Simulation summary

When CoPS3 (C2/m) is measured, a = 5.897, b = 10.216, c = 6.664 Å (monoclinic layered, single crystal, 250 K, single-crystal neutron diffraction, on the paper's own axes). CoPS3 [#12] was studied in LAK, where its unit-cell edge length a equals 5.985 Å, its lattice constant b equals 10.393 Å, its unit cell dimension c equals 6.838 Å and its ∠(a, c) equals 106.76 deg.

Experimentally, TiOCl (Pmmn) has a volume of 17.14 Å³/atom (diffraction). Within r2SCAN meta-GGA, TiOCl [#59] is found to have an average volume per atom of 17.6 A^3/atom.

C15 NbCr2 [Fd-3m] was studied in revPBE+D3, where its magnetization M equals 0.00 μB/atom.

Within B3LYP, monoclinic double perovskite Sr2InNbO6 is found to have a calculated E_gap of 5.40 eV.